Computed values

formula & space group & system & method & remark & result & observed \\
\hline
Ta6NbC7 & Immm & -0.5% biaxial strain in the (001) plane & PBEsol & - & cell volume per atom 11 Å^3/atom & - \\
Ba$_{2}$ZrTiO$_{6}$ & P4mm & - & MACE-MPA-0 (machine-learned potential) & - & cell volume per atom 14 Å^3/atom & - \\
AlB2-type NbB2 & P6/mmm & - & r²SCAN & - & lowest ω$_{opt}$(Γ) (< 0 if imaginary) 425.6 1/cm & - \\
LiAlO2 & P41212 & +0.5% biaxial strain in the (001) plane & PBEsol & - & calculated lowest direct bandgap 4.594 eV & - \\
InGaPAs & I2$_{1}$2$_{1}$2$_{1}$ & - & SevenNet-0 (machine-learned potential) & - & cell volume per atom 25 Å^3/atom & - \\
WMoSTe$_{3}$ & P3m1 & uniaxial [11$\bar{2}$0] strain of +1% & rev-vdW-DF2 & - & electron effective mass m* 0.58 mₑ & - \\
LiYZn$_{4}$Ge$_{4}$ & P4mm & - & optB88-vdW & - & ΔE$_{f}$ -0.2 eV/atom & - \\
SrAuMnAs$_{2}$ & I$\bar{4}$m2 & - & PET-OMat-S (machine-learned potential) & - & ΔE$_{f}$ -0.5 eV/atom & - \\
Ru$_{2}$Ir$_{2}$Co & R3m & uniaxial [0001] strain of +1.5% & PET-OMat-S (machine-learned potential) & - & cell volume per atom 14 Å^3/atom & - \\
ZrMoN$_{2}$ & R$\bar{3}$m & - & r²SCAN & - & density of states within about 0.2 eV of the Fermi energy 0.508 states/eV per atom; avg. Fermi velocity v$_{F}$ 4.903 10⁵ m/s & - \\
AuMnSb & P4/nmm & - & MACE-MPA-0 (machine-learned potential) & - & ΔE$_{f}$ 0.0 eV/atom & - \\
Y$_{4}$MnCuTi$_{2}$O$_{12}$ & P$\bar{1}$ & -3% biaxial strain parallel to (001) & MACE-MPA-0 (machine-learned potential) & - & elastic strain energy 16.97 meV atom⁻¹; average in-plane normal stress (+ tensile, − compressive) -6.744 GPa & - \\
GaAl$_{6}$As$_{5}$Sb$_{2}$ & R3m & - & PET-OMat-S (machine-learned potential) & - & bulk modulus B$_{0}$ 59 GPa & - \\
Ta3VO10 & Pm & - & MACE-MPA-0+D3(BJ) (machine-learned potential) & without LO-TO splitting & highest optical phonon frequency at Γ 916 1/cm & - \\
Ni$_{4}$In$_{5}$Ga$_{3}$ & P$\bar{4}$3m & - & MACE-MPA-0 (machine-learned potential) & - & lowest ω$_{opt}$(Γ) (< 0 if imaginary) 65.55 1/cm & - \\
Ag$_{5}$CuGaSn & Pmm2 & under 2.5 GPa & PBE & - & density of states within about 0.2 eV of the Fermi energy 0.269 states/eV per atom & - \\
BAs & P6$_{3}$/mmc & -1% biaxial strain parallel to (0001) & GFN1-xTB (tight binding) & without LO-TO splitting & highest optical phonon frequency at Γ 902 1/cm & unstrained BAs (zinc blende, F-43m): highest zone-centre phonon 698 cm⁻¹ (single crystal, 294 K, Raman spectroscopy) \\
TaNbP$_{2}$ & P$\bar{3}$m1 & - & SevenNet-0 (machine-learned potential) & - & lowest ω$_{opt}$(Γ) (< 0 if imaginary) 53.19 1/cm & - \\
Ta$_{2}$O$_{5}$ & Cm & strained +3% in shear between [100] and [010] & HSE06 & - & calculated lowest direct bandgap 4.644 eV & unstrained Ta2O5 (Amm2): band gap 4.0 eV (powder, diffuse reflectance) \\
Hf$_{2}$ZrTi$_{3}$H$_{6}$ & Pm & uniaxial [001] strain of +1.2% & SevenNet-0 (machine-learned potential) & - & cell volume per atom 11 Å^3/atom & - \\
Si & Ia-3 & - & vdW-DF-C09 & - & Hill shear modulus 59.38 GPa; aggregate Young's modulus Y (VRH) 144.4 GPa; energy per atom referenced to the Cmcm structure -4.66 meV atom⁻¹; ν$_{H}$ 0.216; Vickers hardness H$_{V}$ from an empirical formula 8.967 GPa; aggregate compressional wave velocity V$_{P}$ 8.079 km/s & Si (Fd-3m): shear modulus 63.7 GPa (300 K), Young's modulus 160 GPa (298 K), longitudinal speed of sound 9050 m/s (average value); Si (cubic, Fd-3m): Knoop hardness 1150 kgf/mm² (298 K); Si (diamond, Fd-3m): Poisson's ratio 0.22 (single crystal) \\
Lu$_{2}$ZnS$_{4}$ & Fd$\bar{3}$m & - & LAK & doubtful: it includes the strain energy of another functional's geometry & ΔE$_{f}$ -2.0 eV/atom & - \\
NbS & F-43m & - & LDA & - & calculated electronic band gap 0.0 eV & - \\
PdAu & R$\bar{3}$m & +1.6% biaxial strain parallel to (0001) & EAM (force field) & - & elastic strain energy 5.116 meV atom⁻¹; average in-plane normal stress (+ tensile, − compressive) 3.106 GPa & - \\
Sr2CaHf2O7 & I4mm & at 4.5 GPa & PBE & - & (V − V$_{0}$)/V$_{0}$ -2.989 % & - \\
Cs$_{2}$AuSbI$_{6}$ & P4/mmm & - & PBEsol & - & ΔE$_{f}$ -0.9 eV/atom & - \\
ScCd$_{2}$SbO$_{6}$ & Fm$\bar{3}$m & - & MACE-MPA-0 (machine-learned potential) & without LO-TO splitting & highest optical phonon frequency at Γ 819 1/cm & - \\
CoNiSi4 & R-3m & +3% uniaxial strain along [0001], other dimensions held & PW91 & - & density of states within about 0.2 eV of the Fermi energy 0.213 states/eV per atom; elastic strain energy 8.891 meV atom⁻¹; longitudinal stress in uniaxial tension (+) or compression (−) 6.796 GPa & - \\
Fe3Si & Fm-3m & - & MS2 & - & net spin moment 1.0 μB/atom & saturation moment per atom 1.2 μB (saturation magnetization) \\
C14 Laves phase TiFe$_{2}$ & P6$_{3}$/mmc & - & PBEsol & - & a 4.635 Å; cell length c 7.628 Å; calculated density 7.469 g/cc; ⟨d$_{NN}$⟩ 2.425 Å & a = 4.786, c = 7.81 Å (MgZn2 type, 69.5 at% Fe) \\
MnNbAs2 & P-3m1 & +1% biaxial strain in the (0001) plane & PW91 & - & net spin moment 0.6 μB/atom & - \\
Li$_{6}$Fe$_{5}$NiO$_{12}$ & C2/m & - & PBE+U & - & net spin moment 1.1 μB/atom & - \\